We ran GGA-PBEsol on In1 O6 Sc1 Y2 [R3, rhombohedral] (-1% (10-10) biaxial strain) and found that its computed minimum direct band gap is 3.967 eV.

When Al1 As1 Ga3 P3 [R3m, rhombohedral] (+2% (0001) biaxial strain) is calculated with GGA-PBEsol, the computed minimum direct band gap is 0.987 eV.

When BC2N [Pmm2] is calculated with DFT-LDA, the computed minimum direct band gap is 1.833 eV.

When tetragonal SiS₂ ([100] axis strained uniaxially by -1.5%) is calculated with HSEsol, the computed minimum direct band gap is 3.962 eV.

When Al1 As1 In1 P1 [R3m, rhombohedral] (+2% biaxial strain in (0001), no Poisson relaxation) is calculated with WC, the computed minimum direct band gap is 0.574 eV.

We ran vdW-DF-cx on GaAlSb2 [P3m1] and found that its computed minimum direct band gap is 0.176 eV.

We ran rSCAN on C1 Hf1 O4 [Cc, monoclinic] and found that its computed minimum direct band gap is 4.994 eV.

We ran HSE06@PBE on GeSnSi4N8 [P1] and found that its computed minimum direct band gap is 4.436 eV.

When Hf1 O4 Zr1 [P-4m2, tetragonal] (-1.6% (001) biaxial strain) is calculated with HSE06@PBE, the computed minimum direct band gap is 6.488 eV.

We ran GGA-PBEsol on In1 N3 Sc2 [P-3m1, trigonal] (-1% (10-10) biaxial strain) and found that its computed minimum direct band gap is 1.404 eV.

We ran GGA-PBEsol on O4 Ta1 Y1 [P-4m2, tetragonal] and found that its computed minimum direct band gap is 2.885 eV. In the lab, O4 Ta1 Y1 (C2/c) shows an optical gap of 5.0 eV (single crystal, absorption edge from Tauc plots of polarized transmittance).

We ran GGA-PBE on C5 Ge1 Si4 [I-4, tetragonal] (ε = -3% along [110], all other strain components zero) and found that its computed minimum direct band gap is 1.771 eV.